Simulation summary

HfNbCN (R3m) / PBE / N(E) within ~0.2 eV of E<sub>F</sub> 0.339 states/eV per atom / average band velocity magnitude at E<sub>F</sub> 6.518 10⁵ m/s
La<sub>2</sub>Au<sub>4</sub>CdGe (R-3m), +2.4% (10-10) biaxial strain, out-of-plane dimension fixed / PBE (remark: doubtful: the k-mesh, or the interpolation on it, may be too coarse) / N(E) within ~0.2 eV of E<sub>F</sub> 0.475 states/eV per atom
hcp nickel / PBEsol / N(E) within ~0.2 eV of E<sub>F</sub> 2.054 states/eV per atom / average band velocity magnitude at E<sub>F</sub> 2.084 10⁵ m/s / spin polarisation of the electronic states near the Fermi level -83.17 % / maximum spin magnetic moment on a single atom 0.653 μB [experiment: Ni (Fm-3m): ordered moment = 0.62 μB (for Ni, neutron scattering)]
Ti3Pb2S2 (R-3m) / LDA / N(E) within ~0.2 eV of E<sub>F</sub> 0.773 states/eV per atom / Voigt–Reuss–Hill shear modulus 37.91 GPa / E<sub>Hill</sub> 97.64 GPa / elastic tensor component C<sub>11</sub> 142.9 GPa / elastic tensor component C<sub>12</sub> 39.35 GPa / elastic tensor component C<sub>13</sub> 51.79 GPa
SrPtAs (P6<sub>3</sub>/mmc), under uniaxial strain of -3.6% in the [1-100] direction / WC / N(E) within ~0.2 eV of E<sub>F</sub> 0.595 states/eV per atom / E(ε) − E(0) 10.17 meV/atom / stress along the uniaxial loading direction (positive for tension) -3.866 GPa
CoNi<sub>2</sub>Cu<sub>2</sub> (I4/mmm) / PBEsol / N(E) within ~0.2 eV of E<sub>F</sub> 1.289 states/eV per atom / spin polarisation of the electronic states near the Fermi level -70.08 % / maximum spin magnetic moment on a single atom 1.722 μB
Ni<sub>2</sub>CuSn (R3m) / PBEsol / N(E) within ~0.2 eV of E<sub>F</sub> 0.488 states/eV per atom
Ba<sub>2</sub>FeNbO<sub>6</sub> (barium iron niobate) (P4/mmm) / PBEsol (remark: not the ground state) / N(E) within ~0.2 eV of E<sub>F</sub> 0.242 states/eV per atom / spin polarisation of the electronic states near the Fermi level -42.73 % / maximum spin magnetic moment on a single atom 3.326 μB
Sn2SiC (Pmm2), on the lattice of Ge2SiC / PBE / N(E) within ~0.2 eV of E<sub>F</sub> 0.223 states/eV per atom / average band velocity magnitude at E<sub>F</sub> 9.133 10⁵ m/s
Be<sub>3</sub>InPBi<sub>2</sub> (P-6m2) / r2SCAN / N(E) within ~0.2 eV of E<sub>F</sub> 0.341 states/eV per atom
Ta<sub>2</sub>HfSi<sub>6</sub> (C222) / PBEsol / N(E) within ~0.2 eV of E<sub>F</sub> 0.211 states/eV per atom
Cu2HN (R3m) / PBEsol / N(E) within ~0.2 eV of E<sub>F</sub> 0.161 states/eV per atom / average band velocity magnitude at E<sub>F</sub> 2.059 10⁵ m/s
La<sub>2</sub>Bi (I4/mmm), +1.5% equibiaxial strain in (001) / LDA / N(E) within ~0.2 eV of E<sub>F</sub> 1.410 states/eV per atom
Nb<sub>6</sub>PtPd (P4/mmm), using the W<sub>6</sub>PtPd cell parameters / r2SCAN / N(E) within ~0.2 eV of E<sub>F</sub> 1.119 states/eV per atom
La<sub>2</sub>Ge (P6<sub>3</sub>/mmc) / PBE / N(E) within ~0.2 eV of E<sub>F</sub> 1.415 states/eV per atom
CuSnO<sub>2</sub> (P4mm) / r2SCAN+rVV10 (remark: doubtful: two programs disagree under rev-vdW-DF2) / N(E) within ~0.2 eV of E<sub>F</sub> 0.301 states/eV per atom / average band velocity magnitude at E<sub>F</sub> 4.319 10⁵ m/s
Au<sub>5</sub>Ag<sub>2</sub> (R-3m) / PBE / N(E) within ~0.2 eV of E<sub>F</sub> 0.286 states/eV per atom
Li<sub>2</sub>Ag<sub>4</sub>ZnPb (R-3m), -3.6% (0001) biaxial strain, out-of-plane dimension fixed / PBE / N(E) within ~0.2 eV of E<sub>F</sub> 0.272 states/eV per atom / E(ε) − E(0) 23.71 meV/atom / average in-plane stress (tensile positive) -6.371 GPa
Cu<sub>2</sub>S (copper(I) sulfide) (I4<sub>1</sub>/amd), +0.75% equibiaxial strain in (001) / PBEsol / N(E) within ~0.2 eV of E<sub>F</sub> 0.068 states/eV per atom / E(ε) − E(0) 0.356 meV/atom / average in-plane stress (tensile positive) 0.550 GPa
CsCoCl<sub>3</sub> (cesium cobalt trichloride) (P6<sub>3</sub>/mmc) / PBEsol / N(E) within ~0.2 eV of E<sub>F</sub> 0.876 states/eV per atom / spin polarisation of the electronic states near the Fermi level -100 % / maximum spin magnetic moment on a single atom 2.479 μB [experiment: ordered moment = 3.11 μB (single crystal, for Co, neutron diffraction)]
TaNbP<sub>2</sub> (Pmm2), under uniaxial strain of +1% in the [100] direction / PBEsol / N(E) within ~0.2 eV of E<sub>F</sub> 0.185 states/eV per atom / E(ε) − E(0) 0.966 meV/atom / stress along the uniaxial loading direction (positive for tension) 2.182 GPa
PtNiGeSi (Pmc2<sub>1</sub>) / PBE / N(E) within ~0.2 eV of E<sub>F</sub> 0.279 states/eV per atom
MgZn<sub>3</sub>S<sub>4</sub> (Pm-3m), at a pressure of 5 GPa / LDA (remark: doubtful) / N(E) within ~0.2 eV of E<sub>F</sub> 0.106 states/eV per atom
TaSiCSn (Pmm2), under uniaxial strain of -0.5% in the [001] direction / PBE / N(E) within ~0.2 eV of E<sub>F</sub> 0.629 states/eV per atom
B2 CoGa, -4.5% (001) biaxial strain, out-of-plane dimension fixed / PBEsol / N(E) within ~0.2 eV of E<sub>F</sub> 0.490 states/eV per atom / average band velocity magnitude at E<sub>F</sub> 3.347 10⁵ m/s / E(ε) − E(0) 70.19 meV/atom / average in-plane stress (tensile positive) -23.99 GPa
Au (Fm-3m), +0.8% biaxial strain in the (001) plane / PBEsol / N(E) within ~0.2 eV of E<sub>F</sub> 0.284 states/eV per atom / average band velocity magnitude at E<sub>F</sub> 13.36 10⁵ m/s / E(ε) − E(0) -0.001 meV/atom / average in-plane stress (tensile positive) 0.218 GPa
WTiS<sub>3</sub>Te (P3m1) / r2SCAN+D3(BJ) / N(E) within ~0.2 eV of E<sub>F</sub> 0.425 states/eV per atom
NaCd (Pmmn), +2.4% strain along [100], no Poisson relaxation / r2SCAN / N(E) within ~0.2 eV of E<sub>F</sub> 0.380 states/eV per atom
CoFe (C2/m) / PBE / N(E) within ~0.2 eV of E<sub>F</sub> 0.873 states/eV per atom / spin polarisation of the electronic states near the Fermi level -65.76 % / maximum spin magnetic moment on a single atom 2.588 μB [experiment: Fe0.5Co0.5 (alloy): ordered moment = 2.9 μB (for Fe, neutron diffraction)]
orthorhombic platinum silicide, under uniaxial strain of +3% in the [001] direction / LDA / N(E) within ~0.2 eV of E<sub>F</sub> 0.252 states/eV per atom / E(ε) − E(0) 8.278 meV/atom / stress along the uniaxial loading direction (positive for tension) 5.832 GPa
AlB2-type TaB2 (P6/mmm) / r2SCAN / N(E) within ~0.2 eV of E<sub>F</sub> 0.319 states/eV per atom / average band velocity magnitude at E<sub>F</sub> 9.109 10⁵ m/s
Sn<sub>2</sub>C (P-3m1) / PBE / N(E) within ~0.2 eV of E<sub>F</sub> 0.545 states/eV per atom